Ag2Ga2SeSTe2 (space group C2) (biaxially strained by -0.5% in the (001) plane) was studied in GW (G0W0 from r2SCAN), where its calculated smallest direct gap equals 1.504 eV.
Si2N2O (space group Cmc21) (-4.5% biaxial strain in the (010) plane, other dimensions held) was studied in B3PW91, where its calculated smallest direct gap equals 7.941 eV.
Within r2SCANh, InGa3P2Sb2 (space group P-4m2) (biaxially strained by -2% in the (001) plane) is found to have a calculated smallest direct gap of 0.870 eV.
Within r2SCAN0, CdHgZn2S4 (space group I-4) (lattice fixed to that of CdHgZn2Se4) is found to have a calculated smallest direct gap of 2.496 eV.
Within HSE06, Cd2ZnO3 (space group Cc) (at 10 GPa) is found to have a calculated smallest direct gap of 2.871 eV.
Al5AsSb4 (space group R3m) (at 3 GPa) was studied in PBEsol, where its calculated smallest direct gap equals 0.527 eV.
CsKNaSb (space group P-3m1) (-3% uniaxial strain along [11-20]) was studied in rSCAN, where its calculated smallest direct gap equals 0.708 eV.
Within r2SCAN50, Ga2S2Te (space group I41md) (+1.5% (110) biaxial strain, out-of-plane dimension fixed) is found to have a calculated smallest direct gap of 5.520 eV.
Mg4ZnSSe4 (space group R3m) was studied in HSE06, where its calculated smallest direct gap equals 3.055 eV.
Within DD-RSH-CAM, MgZrIrAl (space group F-43m) is found to have a calculated smallest direct gap of 1.750 eV.
Within HISS, Sn5S4Te (space group R-3m) (on the lattice of Pb5S4Te) is found to have a calculated smallest direct gap of 0.252 eV.
Within DD-RSH-CAM, CaO2 (calcium peroxide) (space group C2/c) (+3% [010] uniaxial strain, lateral dimensions fixed) is found to have a calculated smallest direct gap of 7.965 eV.
ZrTiGe2O8 (space group Immm) was studied in HSE06, where its calculated smallest direct gap equals 3.092 eV.
YScIn2N4 (space group P4mm) was studied in HISS, where its calculated smallest direct gap equals 2.310 eV, its hole mass (harmonic mean over directions) equals 0.633 m_e, its shear modulus (Hill average) equals 128.2 GPa, its Young's modulus (Hill average) equals 316.8 GPa, its elastic constant C11 equals 370.8 GPa and its elastic constant C12 equals 71.73 GPa.
B3PAsSb (space group Cm) was studied in HLE17, where its calculated smallest direct gap equals 1.649 eV.
Experimentally, unstrained CaO (NaCl structure, Fm-3m) has a smallest direct gap of 6.88 eV (2 K, at X). rock-salt CaO (space group Fm-3m) (-3% uniaxial strain along [110]) was studied in HSE06, where its calculated smallest direct gap equals 5.581 eV.
Within DSH, BaZrV2O8 (space group P-3m1) is found to have a calculated smallest direct gap of 6.237 eV.
Within SOGGA, Rb2TaNbO6 (space group Amm2) is found to have a calculated smallest direct gap of 2.340 eV.
SnGeTiO6 (space group P312) was studied in optB88-vdW, where its calculated smallest direct gap equals 2.057 eV.
Li2TiN2 (space group P-3m1) (lattice fixed to that of Li2HfN2) was studied in HSE06, where its calculated smallest direct gap equals 2.349 eV.
ZrTi2SnS8 (space group P2/m) (biaxially strained by -0.75% in the (001) plane) was studied in HSE12s, where its calculated smallest direct gap equals 1.278 eV.
AlGaTe3 (space group Cc) (-1% biaxial strain in the (100) plane) was studied in HSE06, where its calculated smallest direct gap equals 1.453 eV, its energy relative to the unstrained cell equals 1.171 meV/atom and its mean in-plane stress, positive in tension equals -0.597 GPa.
KLi2P (space group Pmmn) was studied in HSE06, where its calculated smallest direct gap equals 1.711 eV.
Pb2Sn4Se5Te (space group P3m1) was studied in PBEsol, where its calculated smallest direct gap equals 0.243 eV.
InAsO4 (indium arsenate) (space group Cmcm) (lattice fixed to that of InVO4) was studied in LDA, where its calculated smallest direct gap equals 1.741 eV.
Within HISS, TlSbF4 (space group C2) (biaxially strained by -2% in the (001) plane) is found to have a calculated smallest direct gap of 5.870 eV.
In the lab, CoAs2 (P21/c) shows a band gap of 0.35 eV (thermal gap, approximate). Within HSEsol, monoclinic cobalt diarsenide is found to have a calculated smallest direct gap of 0.382 eV.
When SiO2 (P42/mnm) at ambient pressure is measured, the optical gap is 8.75 eV (single crystal, 290 K, optical absorption threshold). Within RS-DDH, orthorhombic tridymite (SiO2) (space group C2221) (at 1.5 GPa) is found to have a calculated smallest direct gap of 10.23 eV.
Na2YBiSe4 (space group P2/m) was studied in B3PW91, where its calculated smallest direct gap equals 2.852 eV.
Within LDA, HfS2 (hafnium disulfide) (space group R-3m) (+1% [0001] uniaxial strain, lateral dimensions fixed) is found to have a calculated smallest direct gap of 1.798 eV.
Within PBEsol, Ca4AsSeSCl (space group I-4m2) ([100] axis strained uniaxially by +0.5%) is found to have a calculated smallest direct gap of 1.269 eV.
GeTiO4 (space group Cmmm) (lattice fixed to that of GeSiO4) was studied in HSE06, where its calculated smallest direct gap equals 3.243 eV.